DFT-PBE run on CuCrAsI (space group #160), +1% (0001) biaxial strain finished: average volume per atom = 23 Å³/atom
MACE-MPA-0 (machine-learned potential) run on GdPt3 (space group #221) finished: average volume per atom = 18 Å³/atom [experiment: volume = 17.12 Å³/atom (diffraction)]
MACE-MPA-0 (machine-learned potential) run on Ba2ZrSnO6 (space group P4/mmm) (remark: without LO-TO splitting) finished: highest-frequency Γ mode without LO–TO splitting = 662 cm^-1
DFT-PBEsol run on InGa4As2Sb3 (space group #119) finished: computed bandgap = 0.0 eV
DFT (LDA) run on Cu3Ni5 (space group I4/mmm) finished: magnetic moment = 0.2 μB/atom
CHGNet 0.3.0 (machine-learned potential) run on L12 Pt3Ga (space group #221) finished: bulk modulus = 210 GPa
SCAN run on Zr2MoHfSi4 (space group #6) finished: average volume per atom = 16 Å³/atom
MACE-MPA-0 (machine-learned potential) run on FeIr2NbO8 (space group #44) (remark: without LO-TO splitting) finished: highest-frequency Γ mode without LO–TO splitting = 706 cm^-1
DFT-PBE run on HfSnSe2Te2, freestanding sheet, +4.8% in-plane biaxial strain finished: mean nearest-neighbour distance = 2.806 angstrom, thickness between the outermost atoms = 3.568 angstrom, min. Te–1NN distance = 2.933 angstrom, longest center-to-vertex distance in the Te coordination polyhedron = 3.074 angstrom
r²SCAN+rVV10 run on CdSnSe2 (space group #99) finished: a = 5.212 angstrom, unit-cell parameter c = 4.006 angstrom, density = 5.936 g/cm3, mean nearest-neighbour distance = 2.741 angstrom
r²SCAN+rVV10 run on α-GeSe finished: a = 11.01 angstrom, b lattice parameter = 3.803 angstrom, unit-cell parameter c = 4.535 angstrom, density = 5.305 g/cm3, mean nearest-neighbour distance = 2.557 angstrom, min. Se–1NN distance = 2.557 angstrom [experiment: a = 10.833, b = 3.836, c = 4.395 Å (orthorhombic alpha-GeSe, single crystal, 250.7 K, Pnma setting, single-crystal XRD, on the paper's own axes), density = 5.6 g/cm³]
EAM (force field) run on Pt7Au (space group Fm-3m) finished: average volume per atom = 15 Å³/atom
rev-vdW-DF2 run on Hf3S2Se2Te2 (space group #12) finished: E_form = -1.3 eV/atom
DFT-PBEsol run on ZrCuAl2 (space group #129) (remark: without LO-TO splitting) finished: highest-frequency Γ mode without LO–TO splitting = 333 cm^-1
DFT-PBEsol run on Pb3SnZr2O9 (space group #65) finished: average volume per atom = 14 Å³/atom
DFT-PBE run on antiperovskite ZnCo3C, at the lattice parameters of MgCo3C finished: DOS near EF (about ±0.2 eV) = 0.765 states/eV per atom, spin polarization near the Fermi level = -58.52 %, largest atomic spin magnetic moment = 0.409 μ_B, direction-averaged Drude plasma frequency = 2.864 eV, bulk resistivity × MFP, directional mean = 14.29 10⁻¹⁶ Ω m²
rigid-ion Morse (force field) run on thortveitite (Sc2Si2O7) (space group C2/m) finished: average volume per atom = 12 Å³/atom [experiment: volume = 11.47 Å³/atom (diffraction)]
DFT-PBEsol run on CdZn5S3Se3 (space group Cm) finished: average volume per atom = 22 Å³/atom
DFT-PBEsol run on NbCo2Mo (space group #99) finished: wavenumber of the lowest-lying optical phonon at the Brillouin zone centre (negative if imaginary) = 152.6 cm^-1
PBE+D3(BJ) run on ZrTi2SnS8 (space group #12), +3% uniaxial strain parallel to [100] finished: longest center-to-vertex distance in the Zr coordination polyhedron = 2.569 angstrom, mean transverse normal strain = -0.343 %
DFT-r2SCAN run on FeCoNi2 (space group #47), at the lattice parameters of FeCoPt2 finished: DOS near EF (about ±0.2 eV) = 0.617 states/eV per atom, mean Fermi speed = 4.242 10⁵ m/s, spin polarization near the Fermi level = -52.87 %, largest atomic spin magnetic moment = 3.219 μ_B
PBE+D3(BJ) run on CdZn3Te4 (space group #8), under 12 GPa pressure finished: computed bandgap = 0.9 eV
PBE+D3(BJ) run on ZnSnF6 (space group Pm), +2% biaxial strain in the (100) plane, other dimensions held finished: energy relative to the unstrained structure = 3.459 meV/atom, average in-plane normal stress (+ tensile, − compressive) = 1.962 GPa
DFT-PBE run on CuAl2CGe (space group P3m1) finished: density = 4.463 g/cm3, mean nearest-neighbour distance = 2.197 angstrom, a = 3.487 angstrom, unit-cell parameter c = 7.144 angstrom, mean distance d_avg of the 9 nearest atoms from the Cu site = 2.685 angstrom
DFT-PBEsol run on Ir4ZnAlB4 (space group C2/m) finished: computed bandgap = 0.0 eV
rev-vdW-DF2 run on HfTi3Si4 (space group Pm) finished: average volume per atom = 15 Å³/atom
DFT-PBE run on cubic ZnTe, under biaxial strain of +2% in the (111) plane, other dimensions fixed finished: mean nearest-neighbour distance = 2.696 angstrom, min. Zn–1NN distance = 2.696 angstrom, longest center-to-vertex distance in the Zn coordination polyhedron = 2.718 angstrom
DFT-PBEsol run on MnS (space group #129), under 2 GPa pressure finished: average volume per atom = 16 Å³/atom [experiment: MnS (F-43m) at ambient pressure: volume = 21.95 Å³/atom (diffraction)]
revPBE run on L12 ScIr3 (space group #221) finished: bulk modulus = 235 GPa
optB88-vdW run on ScInN2 (space group #123) (remark: doubtful: the gap is so narrow that the bands may be inverted) finished: conduction-band effective mass = 0.07 m_0
DFT-PBEsol run on Mg2GeSnO6 (space group #146) finished: E_form = -2.2 eV/atom
DFT-PBEsol run on nickelskutterudite (NiAs3) finished: average volume per atom = 18 Å³/atom